DFT results

[r2SCAN+rVV10] Ru3RhCo2Al6 [Cmmm, no. 65], -0.8% (001) biaxial strain: calculated band gap = 0.00 eV
[LDA+U] Li3SbNi2O6 [C2/m, no. 12], ordered, space group C2/m, 56% unlike pairs (remark: doubtful: it includes the strain energy of another functional's geometry): energy relative to the C2/m order with 67% unlike pairs = 42.70 meV/atom
[rev-vdW-DF2] Ga4C [P-43m]: formation energy = 0.49 eV/atom
[DFT-PBEsol] Ga2AlAs2Sb [P3m1, no. 156], ε_[11-20] = +1%, uniaxial: volume = 24.8 Å³/atom
[DFT-PBE] tantalum(IV) sulfide, free-standing 2D crystal, both in-plane lattice constants changed by +0.8%: density of states within about 0.2 eV of the Fermi level = 0.771 states/eV per atom, energy relative to the unstrained cell = 1.956 meV/atom, mean in-plane stress, positive in tension = 1.220 N/m
[PET-MAD-S 1.6+D3(BJ) (machine-learned potential)] gold monobromide [P42/ncm, no. 138], ε_[100] = -1.5%, uniaxial: volume = 27.3 Å³/atom; vs experiment: unstrained AuBr (P42/ncm): volume 28.02 Å³/atom (diffraction)
[PBE0@PBE] beta-GaAlO3: calculated band gap = 6.03 eV; vs experiment: GaAlO3 (alloy, R-3c): band gap 6.45 eV (film, XPS energy-loss onset)
[DFT-PBEsol] ScAl2N3 [P63mc, no. 186], sheared by +3.38% between the [1-100] and [11-20] axes: energy relative to the unstrained cell = 3.716 meV/atom, shear stress = 3.017 GPa
[HSE06@PBE] ZrMo2O8, sheet: calculated band gap = 5.10 eV
[DFT-PBEsol] HfSeO, free-standing 2D crystal, both in-plane lattice constants changed by +2% (remark: doubtful): ionization energy = 3.74 eV
[PET-OMAD-S (machine-learned potential)] δ-tungsten mononitride [P-6m2, no. 187]: volume = 10.1 Å³/atom; vs experiment: volume 10.23 Å³/atom (diffraction)
[DFT-PBEsol] Ni2AgSn [Fm-3m, no. 225]: volume = 14.1 Å³/atom